formula	space group	system	expt.	theory	remark	result
WAs₂	C2/m	biaxially strained by -0.8% in the (010) plane	-	PET-OMat-S (machine-learned potential)	-	atomic volume 17.2 Å^3/atom
KLuS2	R-3m	-	optical gap 4.03 eV (at room temperature, by photoluminescence excitation, on Eu-doped single-crystalline platelets)	HSE06@PBE	-	calculated E_gap 3.38 eV
ReCoCuPb	F-43m	-	-	DFT-PBE	-	atomic volume 15.3 Å^3/atom
RuMoGe₂Si₂	Amm2	-	-	MACE-MPA-0 (machine-learned potential)	-	atomic volume 14.0 Å^3/atom
NiAl7	C2/m	-	-	MACE-MPA-0 (machine-learned potential)	-	Hill-averaged shear modulus G_H 27.07 GPa; polycrystalline Young's modulus (Hill) 74.05 GPa; ν_H 0.368; polycrystalline longitudinal sound velocity 6.211 km/s; transverse acoustic velocity v_T in polycrystalline form 2.838 km/s; Debye temperature from elastic constants 383.7 K
Ba3ZrHf2O9	P4/mmm	+0.5% biaxial strain in the (001) plane	-	DFT-PBEsol	-	electron effective mass 0.51 m₀
Zr₄WC₅	R3̄m	+2.4% uniaxial deformation along [0001], cell otherwise fixed	-	DFT-PBEsol	-	average nearest-neighbor distance 2.299 Å; smallest first-neighbour distance of tungsten 2.228 Å; maximum distance from W to its first-shell neighbors 2.228 Å
BaSrTi₂O₆	Cm	-	-	rigid-ion Morse (force field)	doubtful	atomic volume 12.4 Å^3/atom
NbAs	I4₁md	-	bulk modulus 180 GPa (tetragonal, high-pressure XRD)	SevenNet-0 (machine-learned potential)	-	compression modulus 143 GPa
Ga₂SeS	P6̄m2	-1.6% strain applied along the [11̄00] axis	-	PBE+D3(BJ)	-	average transverse strain 0.387 %
CoP₂O₆	P4₂/mnm	-	-	DFT-PBEsol	-	magnetic moment per atom 0.33 Bohr magnetons per atom
CaMgNH	I4₁md	-	-	DFT (r2SCAN)	-	atomic volume 13.4 Å^3/atom
Sc₂O₃	R3̄c	-	Sc2O3 (bixbyite, Ia-3): band gap 6.3 eV	DFT-PBEsol	-	calculated E_gap 4.21 eV
MoFe₂Al	I4/mmm	biaxially strained by +0.75% in the (001) plane	-	DFT-PBEsol	-	lattice constant a 4.169 Å; cell parameter along the c axis 5.659 Å; density ρ 7.922 g cm⁻³; average nearest-neighbor distance 2.519 Å; smallest first-neighbour distance of iron 2.519 Å; maximum distance from Fe to its first-shell neighbors 2.519 Å
bcc Fe	Im3̄m	-	bulk modulus 170 GPa (isothermal)	DFT (LDA)	-	compression modulus 242 GPa
Zn₅SSe₂Te₂	R3m	+2.4% strain applied along the [112̄0] axis	-	DFT-PBE	-	average transverse strain -0.665 %
Nb₂O₅	I4/mmm	-	Nb2O5 (phase not stated): density 4.7 g/cm³	DFT (LDA)	-	density ρ 3.414 g cm⁻³; average nearest-neighbor distance 1.895 Å; lattice constant a 5.196 Å; cell parameter along the c axis 9.576 Å; ⟨d_NN⟩ (Nb site, 5-fold coordination) 1.902 Å
TiMoSi₄	P2/c	-	-	DFT-PBEsol	-	density of states within about 0.4 eV of the Fermi energy 0.400 states/eV per atom
CdSnMoO₆	P312	-	-	DFT-PBEsol	-	calculated E_gap 1.84 eV
Al₄Se₃S	P3m1	lattice fixed to that of Ga₄Se₃S	-	PBE+D3(BJ)	-	min. optical phonon freq. at Γ (imag. as negative) 25.79 cm-1
BaSrZr2O6	R3m	-	-	DFT-PBEsol	-	lattice constant a 5.878 Å; cell parameter along the c axis 14.45 Å; density ρ 5.802 g cm⁻³; average nearest-neighbor distance 2.208 Å; smallest first-neighbour distance of zirconium 2.058 Å; maximum distance from Zr to its first-shell neighbors 2.106 Å
wurtzite CdSe	P63mc	-	-	DFT (r2SCAN)	-	min. optical phonon freq. at Γ (imag. as negative) 33.98 cm-1
MgZnO₂	Pmmn	biaxially strained by +2% in the (010) plane	-	PET-OMat-S (machine-learned potential)	-	strain energy per atom 5.273 meV/atom; average in-plane normal stress (+ tensile, − compressive) 4.056 GPa
TiGeO4	Cmmm	-	-	DFT-PBEsol	-	min. optical phonon freq. at Γ (imag. as negative) 98.90 cm-1
TaSi3C4	P3m1	+0.8% uniaxial strain along [0001]	-	GFN1-xTB (tight binding)	-	atomic volume 12.0 Å^3/atom
AgGa	Pm3̄m	-	volume 15.94 Å³/atom (diffraction)	LAK	-	atomic volume 19.1 Å^3/atom
AgCu₅Al₂	R3̄m	-	-	PET-OMat-S (machine-learned potential)	-	elastic constant C44 31.38 GPa; ν_H 0.386; polycrystalline longitudinal sound velocity 4.693 km/s; transverse acoustic velocity v_T in polycrystalline form 2.022 km/s; Debye temperature from elastic constants 287.6 K
MgZn4O5	Imm2	+1.2% uniaxial strain along [010]	-	rigid-ion Morse (force field)	-	strain energy per atom 0.487 meV/atom; applied uniaxial stress (σ > 0 for tension) 1.085 GPa
AgHF₂	R3̄m	-	-	DFT-PBEsol	-	formation energy per atom -1.27 eV atom⁻¹
TiN	Fm3̄m	lattice fixed to that of ZrN	unstrained TiN (rock-salt, Fm-3m): bulk modulus 318 GPa	PET-OMAD-S (machine-learned potential)	-	compression modulus 104 GPa
Al₃Ga₃WO₁₂	R3	-	-	PET-MAD-S 1.6+D3(BJ) (machine-learned potential)	-	atomic volume 9.4 Å^3/atom
SnSi₃O₈	R3m	-	-	SevenNet-0 (machine-learned potential)	-	atomic volume 19.8 Å^3/atom